First-principles data

| Compound | Space group | Case | lab value | Theory | Remark | Result |
|---|---|---|---|---|---|---|
| Fe3Ge | Pm-3m | Ru substituting for Fe, 1 in 24 | - | vdW-DF-cx | - | DOS within ~0.4 eV of EF 0.920 states/eV per atom; degree of spin polarisation around EF -49.34 %; maximum site-projected spin moment 2.265 μB |
| CdSnAsSb | Cc | Zn substitutional on Cd (ZnCd), substitution level 1/8 | - | PBEsol | - | ΔE_sub -0.1 eV |
| SnGe4C | I-4m2 | (100) surface, film thickness: 3.8 Å, termination: H | - | r2SCAN+SOC | - | ionization potential (IP) 4.2 eV |
| YRuAl11 | C2/m | Sc substitutional on Y (ScY), substitution level 1/4 | - | PBEsol | - | ΔE_sub 0.8 eV |
| Hf3NbN4 | R-3m | (11-20) surface, 7.9 Å thick | - | HSE06 | - | calculated E_gap 0.0 eV |
| eta-AuSn4 | Ccce | - | AuSn4 (Aea2): formation enthalpy -39.5 kJ/mol, or -0.0819 eV per atom (by solution calorimetry) | PET-OMAD-S (machine-learned potential) | - | ΔEf -0.1 eV/atom |
| IrCo7 | R-3m | - | - | PBEsol | - | atomic volume 11 Å³ per atom |
| AlGa3N2PSb | Imm2 | - | - | LDA | - | DOS within ~0.4 eV of EF 0.157 states/eV per atom |
| BaTlAs | P3m1 | (11-20) surface, 9.2 Å thick | - | HSE06 | doubtful: it includes the strain energy of another functional's geometry | specific surface energy 0.4 J/m^2 |
| MnSn4Te5 | I4 | neutral Cu interstitial defect (Cu_i), 30-atom supercell | - | PBEsol | not the ground state; doubtful: the moment doesn't fit the electron count, so bands are partly filled on this k-mesh | net μ_spin per cell 14.78 μB; maximum site-projected spin moment 4.310 μB |
| MgMoO4 | C2/c | sheet, 1 layer | MgMoO4 (C2/m): optical gap 4.97 eV (the energy at which the edge's Urbach tails converge, from 100 to 500 K, by optical absorption, on a single crystal) | MGGAC | - | calculated smallest direct gap 3.974 eV |
| Cu9Co2Sb | P-3m1 | - | - | r²SCAN | not the ground state | atomic volume 13 Å³ per atom |